Calculated properties

According to r2SCAN, monoclinic NiCoSe2 (Cm, no. 8) has a cell volume per atom of 19.3 A^3/atom.
At the r2SCAN level, NaTlF4 (I41/amd) shows an E_form of -2.38 eV atom⁻¹.
According to HSE06, monoclinic Cs2ZnSiS4 (C2, no. 5) has a computed smallest valence-to-conduction band separation at the same k-point of 4.43 eV, a density of 3.20 g/cm^3 and a decomposition energy (negative if stable) of -9 meV/atom.
According to r2SCAN, cubic VPt6Be (Fm-3m, no. 225) has a maximum on-site magnetic moment of 1.27 Bohr magnetons, a magnetisation μ_0M of 0.07 T, an unsigned degree of spin polarisation at E_F of 28 % and an energy change from FM to the most stable non-FM ordering of 52 meV per magnetic atom.
At the r²SCAN with independent particles and HSE06's gap level, triclinic Hg2PtI6 (P-1, no. 2) (gap: HSE06, wavelength: 589, thickness: 500) shows a variation of the optical absorption onset with polarisation of 0.18 eV, an α(589 nm) of 0.00 per μm, a theoretical maximum solar cell efficiency for a film 500 nm thick of 11.7 % and an ε_∞ (IPA) of 6.45.
According to r2SCAN, orthorhombic Na2CrTe2 (Immm, no. 71) has an E_form of -0.73 eV atom⁻¹.
According to r2SCAN, hexagonal Mn4Sb3Te (P-6m2, no. 187) has a cell volume per atom of 22.6 A^3/atom.
At the r²SCAN+rVV10 level, monoclinic RbTlTe (P2_1/m, no. 11) shows an E_form of -0.79 eV atom⁻¹.
According to HSE06, monoclinic Ga2Cr3O8 (C2/m, no. 12) has a maximum on-site magnetic moment of 2.40 Bohr magnetons, a magnetisation μ_0M of 0.00 T and an energy change from FM to the most stable non-FM ordering of -2 meV per magnetic atom.
At the r2SCAN level, monoclinic RbAg2F7 (C2/c, no. 15) (without spin polarization) shows a cell volume per atom of 16.5 A^3/atom.
According to r2SCAN, orthorhombic Ca2PtGa (Amm2, no. 38) has a density of 5.78 g/cm^3, a decomposition energy (negative if stable) of 43 meV/atom, a crystal binding energy relative to isolated atoms of 3.97 eV atom⁻¹ and a N(E_F) of 0.51 per eV per atom.
At the PBE level, trigonal nickel perrhenate (P-3, no. 147) shows a computed bandgap energy of 1.60 eV.
At the r²SCAN+U+rVV10 level, SrCoCl4 (I41/a) shows a net magnetic moment μ of 0.00 μB per atom.
According to r2SCAN, cubic ZrNH (F-43m, no. 216) has a cell volume per atom of 10.5 A^3/atom.
At the r2SCAN level, cubic ZrCu5 (F-43m, no. 216) shows a cell volume per atom of 13.2 A^3/atom.
According to PBE, cubic Sc2PdTe (Fm-3m, no. 225) has an E_form of -0.69 eV atom⁻¹.
At the HSE06 level, tetragonal rubidium indium diselenide (I-4m2, no. 119) shows a computed smallest valence-to-conduction band separation at the same k-point of 2.04 eV.
According to r2SCAN, beta-hafnium nitride bromide (R-3m, no. 166) has a density of 7.93 g/cm^3, a decomposition energy (negative if stable) of -148 meV/atom and a crystal binding energy relative to isolated atoms of 6.10 eV atom⁻¹.
At the r²SCAN+rVV10 level, rhombohedral Hf2As3PS4 (R3m, no. 160) shows a density of 5.22 g/cm^3, a decomposition energy (negative if stable) of 30 meV/atom and a crystal binding energy relative to isolated atoms of 4.89 eV atom⁻¹.
At the PBE level, tetragonal ScFeC (P4_2/mmc, no. 131) shows an energy gain of the most stable altermagnetic configuration over the lowest non-altermagnetic one of 3.0 meV per magnetic atom, a mean altermagnetic spin-splitting energy ⟨ΔE⟩ of 0.187 eV, a max. AM spin splitting of 0.99 eV and a current spin polarization along the optimal direction of 18 %.
At the PBE level, hexagonal UCo3B2 (P6/mmm, no. 191) shows a cell volume per atom of 10.7 A^3/atom. Experiment gives UCo3B2 (P6/mmm) a volume of 10.89 Å³/atom (diffraction).
According to r²SCAN+D4, orthorhombic ZrGeTe4 (Cmc2_1, no. 36) has a cell volume per atom of 30.4 A^3/atom. As measured, it has a volume of 29.04 Å³/atom (150 K, diffraction).
At the r²SCAN+U level, monoclinic MnFeF6 (P2_1/c, no. 14) shows a density of 3.62 g/cm^3.
At the PBE level, rhombohedral Mn2CrSbO6 (R3, no. 146) shows a net magnetic moment μ of 0.00 μB per atom.